LaYTe6 (space group Amm2) | r²SCAN+rVV10 (remark: doubtful) | density of states N(E) averaged over approximately EF ± 0.2 eV 0.215 states/eV per atom
LaPd2Sb2 (space group P4/nmm), +2.25% shear strain between [110] and [001] | PBEsol (remark: doubtful: the cells may differ in a second way, such as a distortion that only some of them made, so their differences needn't come from the stated change) | density of states N(E) averaged over approximately EF ± 0.2 eV 0.377 states/eV per atom
WTiS3Se (space group P3m1), on the lattice of WZrS3Se | LDA | density of states N(E) averaged over approximately EF ± 0.2 eV 0.351 states/eV per atom
half-Heusler NiMnSb (space group F-43m) | PBEsol | density of states N(E) averaged over approximately EF ± 0.2 eV 0.246 states/eV per atom | Fermi velocity averaged over the Fermi surface 8.010 10⁵ m/s | spin polarization near EF 92.93 % | largest local spin magnetic moment μ_spin 3.522 μ_B [experiment: ordered moment = 3.79 μB (for Mn, 15 K, polarized neutron scattering)]
MgZn (space group P-6m2), +1.5% biaxial strain in the (0001) plane | LDA | density of states N(E) averaged over approximately EF ± 0.2 eV 0.304 states/eV per atom | Fermi velocity averaged over the Fermi surface 11.26 10⁵ m/s | strain energy 2.547 meV per atom | average of the two in-plane principal stresses (tension taken as positive) 1.496 GPa
PbOsPAs (space group P3m1) | revTPSS | density of states N(E) averaged over approximately EF ± 0.2 eV 0.613 states/eV per atom | Fermi velocity averaged over the Fermi surface 4.734 10⁵ m/s
Ge2Al2Te5 (space group P-3m1) | LDA (VWN) (remark: doubtful) | density of states N(E) averaged over approximately EF ± 0.2 eV 0.134 states/eV per atom
PdAuAgBi (space group R-3m), at 5 GPa | PBE | density of states N(E) averaged over approximately EF ± 0.2 eV 0.298 states/eV per atom
cubic perovskite SrRuO3, at 5 GPa | PBEsol | density of states N(E) averaged over approximately EF ± 0.2 eV 0.605 states/eV per atom | spin polarization near EF 9.20 % | largest local spin magnetic moment μ_spin 0.888 μ_B [experiment: SrRuO3 (perovskite, Pnma) at ambient pressure: ordered moment = 1.4 μB (for Ru, neutron diffraction)]
InAlNSb (space group R3m), at 4 GPa | PBEsol | density of states N(E) averaged over approximately EF ± 0.2 eV 0.239 states/eV per atom
Pt4GeSi3 (space group Pm), +1% uniaxial strain along [100] | PBEsol | density of states N(E) averaged over approximately EF ± 0.2 eV 0.236 states/eV per atom | strain energy 0.817 meV per atom | applied uniaxial stress (σ > 0 for tension) 1.693 GPa
Ag2NiSn (space group F-43m) | optB88-vdW | density of states N(E) averaged over approximately EF ± 0.2 eV 0.422 states/eV per atom | Fermi velocity averaged over the Fermi surface 7.859 10⁵ m/s